First-principles data

LaBiAl2O6 in P42/mcm, No. 132 | DFT (r2SCAN) | volume 11 Å³/atom
ReMoS2Se2 in P3m1 | r²SCAN+rVV10 | density of states within about 0.2 eV of the Fermi level 0.471 states/eV per atom
ScAlO3 (scandium aluminate) in C2/m, No. 12 | DFT (PBEsol) | hole mass (harmonic mean over directions) 1.988 m_e
Cd2AsI in R-3m | MACE-MPA-0 (machine-learned potential) | elastic constant C44 4.43 GPa | Poisson's ratio (Hill average) 0.424 | longitudinal speed of sound in a polycrystal 2.702 km/s | transverse speed of sound in a polycrystal 0.981 km/s | elastic Debye temperature 109.2 K
ordered SnS1.25Se0.75 in P3m1, No. 156, -3% biaxial strain in the (0001) plane | DFT (LDA) | volume 22 Å³/atom
YSc5N6 in Pmmm, No. 47, -3% biaxial strain in the (001) plane | DFT (r2SCAN) | longest distance from N to its first shell of neighbours 2.358 Å | strain normal to the (001) plane 1.526 %
K2HgSnI6 in P4/mmm, No. 123 | MS2 | density of states within about 0.2 eV of the Fermi level 0.144 states/eV per atom
antifluorite lithia | GW (G0W0@PBE) | theoretical band gap 7.3 eV; vs experimental value: band gap = 8.0 eV
Ba2OsGaO6 in Fm-3m, No. 225 | MACE-MPA-0 (machine-learned potential) (remark: not the ground state) | bulk modulus 133 GPa
RhNiAl2 in P4/mmm, No. 123, at 4.5 GPa | MACE-MPA-0 (machine-learned potential) | lowest optical phonon at the zone centre (negative if imaginary) 140.9 cm⁻¹
NbWGe2Si2 in Amm2 | DFT (PBE) | density of states within about 0.2 eV of the Fermi level 0.277 states/eV per atom
TiNb5 in P2/m, No. 10, on the lattice of ZrNb5 | DFT (PBEsol) | density of states within about 0.2 eV of the Fermi level 1.624 states/eV per atom
Cr2Fe6P3 in Pmmn, No. 59 | DFT (PBE) | energy of formation -0.4 eV/atom
ordered InTe0.75S0.25 in Cmmm, No. 65 | DFT (PBEsol) (remark: doubtful: it includes the strain energy of another functional's geometry) | energy of formation -0.3 eV/atom
NiCo2B in Pnma, No. 62, +0.75% biaxial strain in the (001) plane | DFT (PBEsol) | density of states within about 0.4 eV of the Fermi level 1.024 states/eV per atom | spin polarisation near the Fermi level -52.38 % | largest spin moment on one atom 1.137 μB | energy relative to the unstrained cell 1.055 meV/atom | mean in-plane stress, positive in tension 2.564 GPa
Ag3AsSe3 in R3c, No. 161, +0.5% biaxial strain in the (0001) plane | PET-OMAD-S (machine-learned potential) | energy relative to the unstrained cell 0.168 meV/atom | mean in-plane stress, positive in tension 0.254 GPa
ScGe2TaO6 in Fm-3m, No. 225, at 4.5 GPa | DFT (PBEsol) | mean electron mass 0.27 m_e
Sr2TiRuO6 in I4/m | DFT (PBE) | lattice constant a 5.573 Å | lattice constant c 7.921 Å | density 5.673 g/cm³ | mean distance to the nearest neighbour 2.111 Å | shortest distance from Ti to its first shell of neighbours 1.967 Å | longest distance from Ti to its first shell of neighbours 1.969 Å
LaRu2Zn in P63/mmc, No. 194 | MACE-MPA-0 (machine-learned potential) | elastic constant C44 23.58 GPa | Poisson's ratio (Hill average) 0.445
CoAs2 in Pnnm | DFT (PBE) | density of states within about 0.2 eV of the Fermi level 0.333 states/eV per atom
BiCl3, sheet | DFT (PBEsol) | lowest optical phonon at the zone centre (negative if imaginary) 37.12 cm⁻¹
ordered Zr0.5Hf0.5GeS4 in Immm, No. 71 | MACE-MPA-0 (machine-learned potential) (remark: without LO-TO splitting) | top optical phonon 352 cm-1
marcasite-type osmium diphosphide, +2% uniaxial strain along [100] | DFT (PBEsol) | volume 15 Å³/atom; vs experimental value: unstrained OsP2 (Pnnm): volume = 14.45 Å³/atom (120 K, diffraction)
In2Al2PSb3 in Pmm2 | PET-MAD-S 1.6 (machine-learned potential) | volume 30 Å³/atom
rhombohedral potassium niobium oxide | DFT (r2SCAN) (remark: doubtful) | theoretical band gap 2.7 eV
ordered In0.375Ga0.375Al0.25As in P3m1, No. 156 | PET-OMat-S (machine-learned potential) | energy of formation -0.3 eV/atom
ordered LiTa0.5Nb0.5O3 in C2, No. 5 | HSE06@PBE | theoretical smallest direct gap 5.809 eV
In3Ga2AlN6 in Cm, No. 8 | PBE0@PBE | theoretical smallest direct gap 2.405 eV
LaYAl2O6 in P4/mmm, No. 123 | HSEsol | theoretical band gap 4.5 eV
Ca3Hf3Cd2C2 in P-4m2, No. 115, +3% biaxial strain in the (001) plane | DFT (PBEsol) | energy relative to the unstrained cell 17.90 meV/atom | mean in-plane stress, positive in tension 4.428 GPa
t-tellurium, at 3 GPa | DFT (LDA) | lowest optical phonon at the zone centre (negative if imaginary) 79.82 cm⁻¹
NaYF4 (sodium yttrium fluoride) in R-3m, No. 166, +1.5% uniaxial strain along [0001] | hybrid DFT (HSE06) | theoretical smallest direct gap 8.809 eV